Calculated properties

| compound | symmetry | case | method | remark | result | experiment |
|---|---|---|---|---|---|---|
| AlAuSe2 | - | sheet | rSCAN | doubtful | valence band maximum below the vacuum level 5.54 eV | - |
| MoW3S2Se6 | P3m1 | - | GGA-PBE | doubtful: it includes the strain energy of another functional's geometry | heat of formation -0.63 eV per atom | - |
| Co3Pd2 | R-3m | - | GGA-PBEsol | - | cell volume per atom 12.3 Å3/atom | - |
| Hg7SeSTe5 | Cm | -0.75% biaxial strain in the (001) plane | PET-OMAD-S (machine-learned potential) | - | cell volume per atom 32.0 Å3/atom | - |
| ordered Ta0.5Nb0.5Re | C2/m | - | PET-OMat-S (machine-learned potential) | without LO-TO splitting | maximum zone-center phonon frequency (no LO-TO splitting) 258 cm^-1 | - |
| wurtzite ZnS | P6_3mc | initialized in the wurtzite phase | GGA-PBEsol | - | incompressibility 98 GPa | bulk modulus 76 GPa (single crystal) |
| Ir2TiHfSi4 | Pm | P = 4.5 GPa | r²SCAN | - | lattice parameter a 4.665 Å; lattice parameter b 3.836 Å; length of lattice vector c 6.416 Å; crystal density 10.46 g/cc; average nearest-neighbour interatomic distance 2.403 Å; minimum first-shell distance around Hf 2.447 Å | - |
| Pd4Cu3Ag2Ni3 | P3m1 | - | MACE-MPA-0 (machine-learned potential) | - | cell volume per atom 14.1 Å3/atom | - |